Simulation summary

Q: What does r²SCAN+U give for orthorhombic V<sub>2</sub>WO<sub>6</sub> (Pbcn)?
A: The largest atomic moment is 1.52 μB, the magnetisation is 0.00 T and the lead of parallel spins over the best other order is -12 meV per magnetic atom.
In experiments on V2WO6 (P42/mnm), the ordered moment is 0.9 μB (for V, neutron powder diffraction).

Q: What does r²SCAN+rVV10 give for BiMgZnAlTe2 (P3m1)?
A: The cohesive energy is 2.94 eV/atom.

Q: What does r2SCAN meta-GGA give for cubic Li<sub>2</sub>Pt<sub>3</sub>P (P4<sub>1</sub>32)?
A: The net magnetic moment is 0.0 μB per atom.

Q: What does HSE06 hybrid DFT give for monoclinic AgMgF<sub>5</sub> (C2/c)?
A: The computed band gap is 3.3 eV.

Q: What does r2SCAN meta-GGA give for hexagonal YGa<sub>2</sub> (P6/mmm) (spin-orbit: if heavy)?
A: The resistivity at 300 K of a square wire 8 nm wide in r2SCAN, with any correction for spin-orbit coupling is 37.7 μΩ cm.

Task: estimate the r2SCAN meta-GGA result for tetragonal CaMg<sub>8</sub>Ag<sub>4</sub> (I4/mmm).
Answer: density 4.05 g/cm³, energy above competing phases 11 meV/atom, cohesive energy 2.26 eV/atom and states at Fermi level 0.42 per eV per atom

Task: estimate the r²SCAN+rVV10 result for Li3PbBi3ZnCl16 (P2).
Answer: volume 24 Å³ per atom

Q: What does r2SCAN meta-GGA give for rhombohedral Fe<sub>7</sub>Ga<sub>5</sub>Al<sub>19</sub> (R-3)?
A: The net magnetic moment is 0.0 μB per atom.